When RbSrI$_{3}$ (R-3, No. 148) is calculated with r2SCAN+rVV10, the volume is 49.7 Å3/atom.

When cadmium(II) oxide (P4$_{2}$/mnm, No. 136) is calculated with hybrid DFT (HSE06), the volume is 17.1 Å3/atom. Experimentally, CdO (Fm-3m) has a volume of 12.94 Å³/atom (diffraction).

When Ca$_{3}$Cu$_{8}$Sn$_{4}$ (P6$_{3}$mc, No. 186) is calculated with DFT (r2SCAN), the highest Γ-point phonon frequency without LO–TO splitting is 242 cm^-1, the lowest optical phonon frequency is 62 cm^-1 and the frequency ω for in-phase motion of calcium and its periodic copies is 166 cm^-1.

When Na$_{2}$InSn (P-6m2, No. 187) is calculated with r2SCAN+rVV10, the D$_{calc}$ is 3.88 g/cm3, the energy relative to the most stable decomposition products is 81 meV per atom, the atomization energy per atom is 2.28 eV per atom and the density of states at the Fermi level is 0.18 per eV per atom.

We ran r2SCAN+rVV10 with independent particles and HSE06's gap, where absorption reaches 1 per μm on Si3Cl4F4 (Cc) (remark: by direct transitions alone, 0.03 eV above the indirect gap) and found that its absorption onset (α = 1 μm⁻¹) is 2.94 eV.

When NbMoTe$_{4}$ (Cm, No. 8) is calculated with linear response in PBEsol, the electron-phonon coupling parameter λ$_{el}$-ph is 0.97.

When 6H hexagonal perovskite Ba$_{3}$SrTa$_{2}$O$_{9}$ (gap: HSE06, wavelength: 589, thickness: 500) is calculated with r2SCAN+rVV10 with independent particles and HSE06's gap, the spread in the absorption edge across light polarizations is 0.20 eV, the α at λ = 589 nm is 0.00 per μm, the IPA optical dielectric constant is 3.72 and the Abbe number is 41.4.

When Li$_{4}$Mg$_{2}$AlSi (P3m1, No. 156) is calculated with DFT (r2SCAN), the volume is 18.4 Å3/atom.